Computed values

cubic perovskite YAlO3 (space group Pm-3m)
functional: B3LYP+D3(BJ)-ATM
calculated band gap: 4.82 eV

AuPd3Sn4 (space group C2/m, No. 12)
functional: PBEsol
calculated band gap: 0.00 eV

Mg3As2 (space group Pn-3m), +2.4% biaxial strain in the (001) plane
functional: PBEsol
calculated band gap: 0.30 eV
lab value: unstrained Mg3As2 (cubic, Ia-3): band gap 2.6 eV

orthorhombic BaI2
functional: PBE+D3(BJ)
calculated band gap: 3.29 eV

ordered AlP0.5As0.5 (space group P-4m2, No. 115), under +3% shear between [001] and [110]
functional: GW (G0W0@PBE)
calculated band gap: 2.00 eV

cubic GaP
functional: GW (G0W0@LDA)
calculated band gap: 2.34 eV
lab value: band gap 2.26 eV (300 K)

Hf3ZrO8 (space group P-4m2), +3% biaxial strain in the (110) plane
functional: PBE0@PBE
calculated band gap: 6.93 eV

Se4TaW (space group P-6m2, No. 187), ε_biax = +4.5% in the (0001) plane
functional: rev-vdW-DF2
calculated band gap: 0.00 eV

In3N4Y (space group Cmmm, No. 65)
functional: HSE06
calculated band gap: 0.55 eV

SeTeZr, nanosheet
functional: PBE
calculated band gap: 0.41 eV

VCoB2 (space group I-4m2)
functional: PBE
calculated band gap: 0.00 eV

Mo2O8Zr (space group P-3m1, No. 164)
functional: PBE0@PBE
calculated band gap: 5.62 eV

Cu2La2O6Sr (space group I4/mmm, No. 139), -1% [100] uniaxial strain
functional: revPBE
calculated band gap: 0.00 eV

TaNbCo6 (space group P4/mmm), at 16 GPa
functional: PBEsol
calculated band gap: 0.00 eV

Cu3MnNi4 (space group I4/mmm, No. 139)
functional: LDA
calculated band gap: 0.00 eV

zinc-blende SiGe (space group F-43m)
functional: GW (G0W0@LDA)
calculated band gap: 0.98 eV
lab value: Si0.5Ge0.5 (alloy, amorphous): optical gap 1.45 eV (film, hydrogenated a-Si,Ge:H, about 50 at.% Ge, glow discharge, Tauc plot)